First-principles data

Experimentally, Cu3Fe2(SeO3)6 (P21/c) has a volume of 13.24 Å³/atom (293 K, diffraction).
Task: estimate the r2SCAN+U result for Cu3Fe2(SeO3)6 [P21/c].
Answer: volume 13.4 A^3/atom

Q: What does r2SCAN meta-GGA give for La6Co2Sn [Immm]?
A: The volume is 29.3 A^3/atom.

Q: What does r2SCAN meta-GGA give for La3Pt8Zn [R3m]?
A: The volume is 19.4 A^3/atom.

Task: estimate the r2SCAN meta-GGA result for BaPdZn [P63/mmc].
Answer: volume 26.6 A^3/atom

Task: estimate the r2SCAN meta-GGA result for Sc2Zn3Sn [Fmmm].
Answer: volume 18.5 A^3/atom

Experiment gives AgAlO2 (P63/mmc) a volume of 11.09 Å³/atom (diffraction).
Q: What does r2SCAN meta-GGA give for AgAlO2 [I-42d]?
A: The volume is 12.7 A^3/atom.

Task: estimate the r2SCAN meta-GGA result for TaFe4In [F-43m].
Answer: volume 13.8 A^3/atom

Task: estimate the r2SCAN meta-GGA result for YRuPtSi2 [I-4m2].
Answer: volume 16.5 A^3/atom

Q: What does r2SCAN meta-GGA give for Sc5Ge2Bi [I4/mcm]?
A: The volume is 21.7 A^3/atom.

Task: estimate the r2SCAN meta-GGA result for SrMgAu2Si [I-4m2].
Answer: volume 21.6 A^3/atom

Task: estimate the r2SCAN meta-GGA result for HfIrPt [Cmcm].
Answer: volume 16.4 A^3/atom

Q: What does r2SCAN meta-GGA give for LiHgInF6 [P42nm]?
A: The volume is 13.7 A^3/atom.

Task: estimate the r2SCAN+rVV10 result for Li2PbNpBr8 [P-1].
Answer: volume 31.4 A^3/atom

Task: estimate the r2SCAN meta-GGA result for Zr6Co2Ni [Immm].
Answer: volume 18.9 A^3/atom

Task: estimate the r2SCAN meta-GGA result for Na8CmO6 [P-1].
Answer: volume 13.6 A^3/atom

Q: What does r2SCAN meta-GGA give for SrY2InO [P4/mmm]?
A: The volume is 23.5 A^3/atom.

Task: estimate the r2SCAN+rVV10 result for NaCrSnSe4 [Pm].
Answer: volume 24.9 A^3/atom

Q: What does r2SCAN meta-GGA give for VW2Mo3 [Cmmm]?
A: The volume is 15.3 A^3/atom.

Task: estimate the r2SCAN meta-GGA result for HfTi2Ni2 [P4/mbm].
Answer: volume 15.2 A^3/atom

Task: estimate the r2SCAN+rVV10 result for K2LiPaTe4 [P2/m].
Answer: volume 34.2 A^3/atom

Q: What does r2SCAN+rVV10 give for Ca2AgSbSe4 [P2/m]?
A: The volume is 24.9 A^3/atom.

Task: estimate the r2SCAN meta-GGA result for YbYAl6(BO3)8 [R32].
Answer: volume 9.0 A^3/atom

Q: What does r2SCAN meta-GGA give for Sc5Pd4Au [P4/mmm]?
A: The volume is 18.2 A^3/atom.

Task: estimate the r2SCAN meta-GGA result for Ca2Cu3Ga5 [Ibam].
Answer: volume 17.8 A^3/atom

Task: estimate the r2SCAN meta-GGA result for V5CrMn4 [P4/mmm].
Answer: volume 12.9 A^3/atom

Q: What does r2SCAN+U give for NiFeNbO4F2 [Pm]?
A: The volume is 11.2 A^3/atom.

Q: What does r2SCAN+rVV10 give for K2PbS2 [P21/c]?
A: The volume is 31.2 A^3/atom.

Q: What does r2SCAN meta-GGA give for K3IrF7 [Cm]?
A: The volume is 16.8 A^3/atom.

Task: estimate the r2SCAN meta-GGA result for Fe22ZnC6 [Fm-3m].
Answer: volume 10.1 A^3/atom

In experiments on Pt3Tl2 (P63/mmc), the volume is 19.11 Å³/atom (diffraction).
Q: What does r2SCAN meta-GGA give for Pt3Tl2 [P63/mmc]?
A: The volume is 19.6 A^3/atom.

Task: estimate the r2SCAN+rVV10 result for Ba3VBS7 [Pnma].
Answer: volume 25.8 A^3/atom

Task: estimate the r2SCAN meta-GGA result for Sc3AgO [I4/mcm].
Answer: volume 16.9 A^3/atom